Ba₂Bi₂Se₅ (P3̄m1) | HSE06 | computed Eg^dir 1.031 eV
SrMg₂N₂ (P3̄m1), -1.2% biaxial strain in the (0001) plane | PBE | computed Eg^dir 1.736 eV
SnSiO₄ (Cmmm), +0.5% biaxial strain in the (010) plane | GW (G₀W₀@LDA) | computed Eg^dir 4.118 eV
GeSiO4 (P-3m1), at 4 GPa | PBE | computed Eg^dir 3.979 eV
Rb₄ZrSe₄ (P4̄3m), +1% biaxial strain in the (110) plane | HSE06@PBE | computed Eg^dir 3.583 eV
SrTiO₂Se (Pmm2) | HSE03 | computed Eg^dir 2.069 eV
Ba₂BeO₃ (Cmce) | PBEsol | computed Eg^dir 2.909 eV
Al3BN4 (P-43m) | GW (G₀W₀@PBE) | computed Eg^dir 4.636 eV
Ba₂PbGeF₁₂ (C2/m) | PBEsol | computed Eg^dir 3.266 eV
Sn2GeSiO8 (Cmmm), +1.2% uniaxial strain along [001] | HSE06@PBE | computed Eg^dir 3.204 eV
Ge3Si3N8 (Pm), +2% uniaxial strain along [001] | HSE06@PBE | computed Eg^dir 4.492 eV
In₅Al₂N₇ (C2), +1.6% biaxial strain in the (001) plane | r²SCAN | computed Eg^dir 0.822 eV
Ga₂AlN₃ (R3), -1.2% biaxial strain in the (0001) plane | HSE06@PBE | computed Eg^dir 3.768 eV [experimental value: Ga2AlN3 (alloy, P63mc): band gap = 4.09 eV (film, photoluminescence peak)]
MgZnCd₂O₄ (Cmc2₁), -3.6% biaxial strain in the (010) plane | SCAN | computed Eg^dir 0.922 eV
Ba2ZrTiO6 (Fm-3m), +0.5% uniaxial strain along [110] | PBE0+D3(BJ) | computed Eg^dir 4.642 eV
ZrPtS₄ (C2/m), -0.8% uniaxial strain along [001] | optB88-vdW | computed Eg^dir 0.653 eV